First-principles data

Measurements on Li2 Mg1 Mn3 O8 (cation-ordered cubic spinel, P4332) find an ordered moment of 3 μB (powder, for Mn, 1.8 K, SQUID magnetisation isotherm up to 7 T). Li2 Mg1 Mn3 O8 (No. 166) was studied in PBE+U, where its largest spin moment on one atom equals 3.132 μB. RbBr (Pm-3m) (+6.75% shear strain between [001] and [110]) was studied in DFT (LDA), where its energy relative to the unstrained cell equals 5.119 meV/atom and its shear stress equals 0.790 GPa. Sc2 V1 (No. 187) was studied in DFT (PBEsol), where its density of states within about 0.2 eV of the Fermi level equals 1.113 states/eV per atom, its mean Fermi velocity equals 2.503 10⁵ m/s, its spin polarisation near the Fermi level equals -44.19 % and its largest spin moment on one atom equals 0.942 μB. Cd3 S1 Se2 (No. 119) was studied in DFT (PBE), where its bulk modulus equals 48 GPa. Within DFT (PBE), As2 Sc1 V1 (No. 166) (+1.6% biaxial strain in the (0001) plane, other dimensions held) is found to have a density of states within about 0.2 eV of the Fermi level of 0.907 states/eV per atom, a mean Fermi velocity of 2.048 10⁵ m/s, a spin polarisation near the Fermi level of 80.61 % and a largest spin moment on one atom of 1.929 μB. Within DFT (PBEsol), Al1 In2 P3 (No. 9) is found to have a lattice constant a of 12.14 Å, a lattice constant b of 7.007 Å, a lattice constant c of 7.775 Å, a density of 4.106 g/cm³, a mean distance to the nearest neighbour of 2.421 Å and a β of the conventional cell of 121.3 °. Within DFT (PBEsol), Ba1 O6 Sr1 Zr2 (No. 123) (+1% biaxial strain in the (001) plane) (remark: doubtful) is found to have a hole mass (harmonic mean over directions) of 1.262 m_e. Within PET-OMat-S (machine-learned potential), C2 Ge1 Sn3 (No. 186) (-2.25% biaxial strain in the (0001) plane) is found to have a volume of 20.1 Å³/atom. Sc3AlN4 (P4/mmm) (+2.4% uniaxial strain along [110], other dimensions held) was studied in HSEsol, where its calculated smallest direct gap equals 1.047 eV. Ca1 Cd1 O4 Zn2 (No. 38) (-1.5% biaxial strain in the (010) plane) was studied in DFT (PBEsol), where its lattice constant a equals 3.383 Å, its lattice constant b equals 8.064 Å, its lattice constant c equals 8.527 Å, its density equals 4.958 g/cm³, its mean distance to the nearest neighbour equals 2.015 Å and its shortest distance from Zn to its first shell of neighbours equals 1.968 Å. Within DFT (PBEsol), Al2 Hf1 Mg1 O6 (No. 123) (remark: doubtful: it includes the strain energy of another functional's geometry) is found to have a formation energy of -2.78 eV/atom. In the lab, RbF (Fm-3m) shows a band gap of 10.3 eV (NaCl structure). Within revPBE, rock-salt RbF (Fm-3m) is found to have a calculated band gap of 5.50 eV.